DFT results

CrCTe in Pmn2<sub>1</sub>, under biaxial strain of -1% in the (010) plane | MACE-MPA-0 (machine-learned potential) (remark: doubtful: it relaxed to a cell whose proportions differ from the given one's by over 8%) | cell volume per atom: 15.1 Å³ per atom
SnMoS4 in Imma | PET-MAD-S 1.6 (machine-learned potential) | cell volume per atom: 22.3 Å³ per atom
titanium in Fm-3m | rev-vdW-DF2 | cell volume per atom: 17.0 Å³ per atom; vs measured: Ti (P63/mmc): volume = 17.66 Å³/atom (diffraction)
scandium niobate in P-4m2, P = 15 GPa | DFT (PBEsol) | cell volume per atom: 9.8 Å³ per atom